DFT results

compound & space group & theory & average volume per atom [Å³/atom] & observed \\
\hline
Cu$_{4}$KAsS$_{4}$ & P2$_{1}$, no. 4 & LDA & 17.9 & volume = 19.65 Å³/atom (293 K, diffraction) \\